DFT results

According to r2SCAN+rVV10, BaAs in Immm, No. 71 has a mean atomic volume of 37.6 Å³/atom.

According to r2SCAN meta-GGA, VTiC₂ in P6₃/mmc, No. 194 has a mean atomic volume of 9.5 Å³/atom.

At the r2SCAN+rVV10 level, CsRbGa2I8 in R-3 shows a mean atomic volume of 45.2 Å³/atom.

At the r2SCAN meta-GGA level, CsRhS2 in R-3m shows a mean atomic volume of 22.4 Å³/atom.

At the r2SCAN+U level, Ni₃Ag₂F₈ in C2/m, No. 12 shows a mean atomic volume of 13.6 Å³/atom.

At the r2SCAN+rVV10 level, NbTa₂Te₆ in C2/m, No. 12 shows a mean atomic volume of 26.8 Å³/atom.

According to r2SCAN meta-GGA, YRuRhSi2 in I-4m2 has a mean atomic volume of 16.4 Å³/atom.

According to r2SCAN meta-GGA, GaZn₂Au in P2₁/m, No. 11 has a mean atomic volume of 16.6 Å³/atom.

At the r2SCAN meta-GGA level, Cu₄SrAs₃ in P4/mmm, No. 123 shows a mean atomic volume of 17.3 Å³/atom.

At the r2SCAN+rVV10 level, Tl₃NaCs₂Br₆ in C2/m, No. 12 shows a mean atomic volume of 37.6 Å³/atom.

At the r2SCAN+rVV10 level, Pa₂LiRbTe₅ in I4/mcm, No. 140 shows a mean atomic volume of 31.7 Å³/atom.

At the r2SCAN+rVV10 level, ZrF4 in Ccce shows a mean atomic volume of 12.0 Å³/atom. In experiments on ZrF4 (P42/m), the volume is 12.04 Å³/atom (293 K, diffraction).

At the r2SCAN meta-GGA level, NbMnIrAl in F-43m shows a mean atomic volume of 14.1 Å³/atom.

According to r2SCAN+U, CrSr₂O₄ in P2₁/c, No. 14 has a mean atomic volume of 14.9 Å³/atom. In the lab, CrSr2O4 (Pna21) shows a volume of 14.80 Å³/atom (diffraction).

According to r2SCAN meta-GGA, Au₃Y₂Ca₂ in R3̄m, No. 166 has a mean atomic volume of 26.2 Å³/atom.

At the r2SCAN meta-GGA level, Ga₂Cu₄La₃ in C2/m, No. 12 shows a mean atomic volume of 20.9 Å³/atom.

According to r2SCAN meta-GGA, PtTiZr₂ in P4/mmm, No. 123 has a mean atomic volume of 19.4 Å³/atom.

According to r2SCAN+U, FeBaF₆ in I4/mmm, No. 139 has a mean atomic volume of 21.6 Å³/atom.

At the r2SCAN meta-GGA level, DyLiO₂ in P2₁/c, No. 14 shows a mean atomic volume of 12.9 Å³/atom. When it is measured, the volume is 13.18 Å³/atom (diffraction).

According to r2SCAN meta-GGA, Ta4SiC2As in P-6m2 has a mean atomic volume of 14.0 Å³/atom.

According to r2SCAN+U, Bi₂V₃P₆O₂₄ in P1, No. 1 has a mean atomic volume of 12.8 Å³/atom.

According to r2SCAN meta-GGA, Rh₂MgLa₂ in P4/mbm, No. 127 has a mean atomic volume of 23.6 Å³/atom.

According to r2SCAN meta-GGA, IrNi₂Hf₂ in P4/mbm, No. 127 has a mean atomic volume of 15.1 Å³/atom.

According to r2SCAN meta-GGA, HgK₂RbF₆ in P2₁/c, No. 14 has a mean atomic volume of 19.2 Å³/atom.

At the r2SCAN meta-GGA level, PbBa₂As₂O₆ in R3̄m, No. 166 shows a mean atomic volume of 17.3 Å³/atom.

At the r2SCAN+U+rVV10 level, MnH₂Br₆ in C2/c, No. 15 shows a mean atomic volume of 25.6 Å³/atom.

According to r2SCAN meta-GGA, RuCoFe₂Sb₈ in P2/m, No. 10 has a mean atomic volume of 20.7 Å³/atom.

At the r2SCAN meta-GGA level, CoTa₄As in P4/mcc, No. 124 shows a mean atomic volume of 16.1 Å³/atom.

At the r2SCAN meta-GGA level, Sr3ZnIn3 in C2/m shows a mean atomic volume of 32.1 Å³/atom.

At the r2SCAN meta-GGA level, AmBiO₂Cl₂ in P4mm, No. 99 shows a mean atomic volume of 18.5 Å³/atom.

According to r2SCAN+U, BaCuV2O7 in Pnma has a mean atomic volume of 14.2 Å³/atom. Experimentally, it has a volume of 14.17 Å³/atom (diffraction).

At the r2SCAN meta-GGA level, InFe₂La₂ in P4/mbm, No. 127 shows a mean atomic volume of 24.0 Å³/atom.